formula	space group	system	functional	result	measured
zinc-blende BeS	F-43m	-0.75% uniaxial strain along [001]	r2SCAN	volume per atom 14.4 Å3/atom	-
Ag	No. 225	12 GPa	PBEsol	lattice constant a 3.946 angstrom; ρ_calc 11.66 g cm⁻³; nearest-neighbor distance averaged over all atoms 2.790 angstrom; minimum distance from Ag to its nearest neighbors 2.790 angstrom; longest Ag–neighbour distance in the first coordination sphere 2.790 angstrom; change in cell volume -7.705 %	Ag (Fm-3m) at ambient pressure: a = 4.08 Å (photographic X-ray diffraction), density = 10.5 g/cm³ (bulk)